In experiments on MoOCl2 (C2/m), the formation enthalpy is -126 kcal/mol (298 K). With PBE0, we obtain for molybdenum oxide dichloride (MoOCl₂) (space group C2/m) a formation energy of -1.3 eV/atom.
As measured, CrF3 (R-3c) has an ordered moment of 3 μB (for Cr, 4.2 K). With revPBE, we obtain for chromium trifluoride (CrF₃) (space group R3̄c) a spin moment of Cr of 2.36 μB.
In the lab, CuMg2 (Fddd) shows a volume of 18.22 Å³/atom (diffraction). With rVV10, we obtain for CuMg₂ (space group Fddd) a volume of 18 Å³/atom.
Experiment gives SrF2 (Fm-3m) a C44 of 31.7 GPa (cubic, single crystal, 298 K). With r²SCANh, we obtain for cubic strontium difluoride an elastic constant C33 of 129 GPa, an elastic constant C44 of 33.3 GPa and an elastic constant C66 of 33.3 GPa.
Measurements on NbC (Fm-3m) find a bulk modulus of 311 GPa (NaCl type). Calculations on rock-salt NbC (space group Fm-3m) with optB88-vdW yield a bulk modulus of 300 GPa.
Measurements on AgCl (Fm-3m) find a refractive index of 2.002 (high-frequency electronic limit, n infinity). Calculations on rock-salt AgCl (space group Fm-3m) with HSE06 hybrid DFT (remark: of the electrons alone, at long wavelengths) yield a refractive index of 2.02 and a birefringence of 0.000.
In the lab, NbRh3 (Pm-3m) shows a = 3.857 Å (diffraction). With r2SCAN meta-GGA, we obtain for NbRh3 (space group Pm-3m) a lattice constant a of 3.866 Å.
When GaS (P63/mmc) is measured, the volume is 21.57 Å³/atom (diffraction). With DFT-LDA, we obtain for hexagonal gallium monosulfide a volume of 21 Å³/atom.